Within Tersoff (force field), ordered Ge0.375Si0.625 (Amm2) (-2% biaxial strain in the (100) plane) is found to have a lowest optical phonon at the zone centre (negative if imaginary) of 121.8 cm⁻¹. Ge3Hf3N8 (R3) was studied in PET-OMat-S (machine-learned potential), where its lowest optical phonon at the zone centre (negative if imaginary) equals 67.03 cm⁻¹. Within GGA-PBEsol, rock-salt RbCl (Fm-3m) (+1.5% biaxial strain in the (001) plane) is found to have a lowest optical phonon at the zone centre (negative if imaginary) of 100.2 cm⁻¹ and a mean electronic relative permittivity of 2.364. In the lab, unstrained RbCl (Fm-3m) shows an electronic permittivity of 2.2. Within GGA-PBEsol, δ′-niobium mononitride (-1% biaxial strain in the (10-10) plane) is found to have a lowest optical phonon at the zone centre (negative if imaginary) of 178.1 cm⁻¹. TaRhCo2 (P4/mmm) was studied in GGA-PBE, where its lowest optical phonon at the zone centre (negative if imaginary) equals 131.6 cm⁻¹. KRbSn2O3 (R-3m) (+0.8% biaxial strain in the (0001) plane) was studied in LDA, where its lowest optical phonon at the zone centre (negative if imaginary) equals -89.68 cm⁻¹. chalcopyrite lithium indium telluride was studied in GGA-PBEsol, where its lowest optical phonon at the zone centre (negative if imaginary) equals 38.54 cm⁻¹. Within PBE+D3(BJ), Mg3SnO4 (Cmmm) is found to have a lowest optical phonon at the zone centre (negative if imaginary) of 104.3 cm⁻¹. BiVO4 (Cmmm) was studied in GGA-PBE, where its lowest optical phonon at the zone centre (negative if imaginary) equals -425.4 cm⁻¹. SmHfSi (I4/mmm) was studied in MACE-MPA-0 (machine-learned potential), where its lowest optical phonon at the zone centre (negative if imaginary) equals 66.24 cm⁻¹. Within GGA-PBE, wurtzite cadmium selenide (P63mc) (+2% uniaxial strain along [0001]) is found to have a lowest optical phonon at the zone centre (negative if imaginary) of 34.65 cm⁻¹. RbK2Mn2F7 (I4/mmm) (+0.5% biaxial strain in the (001) plane) was studied in r²SCAN (remark: not the ground state), where its lowest optical phonon at the zone centre (negative if imaginary) equals 61.33 cm⁻¹.